DFT results

| Formula | Symmetry | Case | experimental value | Theory | Result |
|---|---|---|---|---|---|
| ordered AlP0.25As0.25Sb0.5 | Pmm2 | - | - | DFT (PBEsol) | longitudinal speed of sound in a polycrystal 5.403 km/s; transverse speed of sound in a polycrystal 3.004 km/s; elastic Debye temperature 339.9 K |
| O6PbSrW | P312 | - | - | HISS | theoretical band gap 3.5 eV |
| BaSrAg | I4mm | - | - | PET-MAD-S 1.6 (machine-learned potential) | bulk modulus 19 GPa |
| ordered In0.5Al0.5Sb | P-4m2 | under an applied pressure of 2 GPa | - | r2SCAN meta-GGA | lattice constant a 4.447 Å; lattice constant c 6.281 Å; density 5.152 g/cm³; mean distance to the nearest neighbour 2.692 Å; shortest distance from Sb to its first shell of neighbours 2.661 Å; longest distance from Sb to its first shell of neighbours 2.785 Å |
| Al3Ge4La4Pt | C2 | - | - | DFT (PBEsol) | theoretical band gap 0.0 eV |
| CuPd2V | P4/mmm | - | - | r2SCAN meta-GGA | density of states within about 0.2 eV of the Fermi level 0.830 states/eV per atom; mean Fermi velocity 3.641 10⁵ m/s |
| Al3Ti2W | P-3m1 | - | - | DFT-LDA | volume 15 Å³ per atom |
| Al2Cl4HgPb | C2/m | using the HgIn2PbCl4 cell parameters | - | HSE06 hybrid DFT | density of states within about 0.2 eV of the Fermi level 0.121 states/eV per atom |
| ordered TiGe0.5Si1.5 | Pmm2 | - | - | DFT (PBEsol) | electron-phonon coupling constant λ 0.520; electrons' mean free path at 300 K 5.951 nm |
| MoNb2Ni3Ru3W3 | P-1 | - | - | PET-OMat-S (machine-learned potential) | formation energy 0.0 eV per atom |
| NbO2 | R3m | - | - | PBEsol+DMFT | largest lasting moment of a d shell in the paramagnet 0.308 μB; largest instantaneous moment of a d shell 1.491 μB; mass enhancement of the quasiparticles 1.289 |
| SeTeZr | P63mc | - | - | r2SCAN+D3(BJ) | lattice constant a 3.892 Å; lattice constant c 13.20 Å; density 5.712 g/cm³; mean distance to the nearest neighbour 2.760 Å |
| CaCd2Cs2S4 | C2/m | -1.2% uniaxial deformation along [100] | - | DFT (PBEsol) | energy relative to the unstrained cell 0.535 meV/atom; uniaxial stress, positive in tension -0.515 GPa |
| Sc2Se4Sr | Fd-3m | - | - | B1WC | theoretical smallest direct gap 2.687 eV |
| gahnite (Al2O4Zn) | - | -0.5% (001) biaxial strain | unstrained Al2O4Zn (Fd-3m): volume = 9.46 Å³/atom (diffraction) | DFT (PBEsol) | volume 9 Å³ per atom |
| ordered Mg0.25Cd0.25Zn0.5Te0.25S0.75 | Cm | - | - | r2SCAN meta-GGA | mean distance from S to its 4 nearest neighbours 2.446 Å; mean distance from Te to its 4 nearest neighbours 2.674 Å |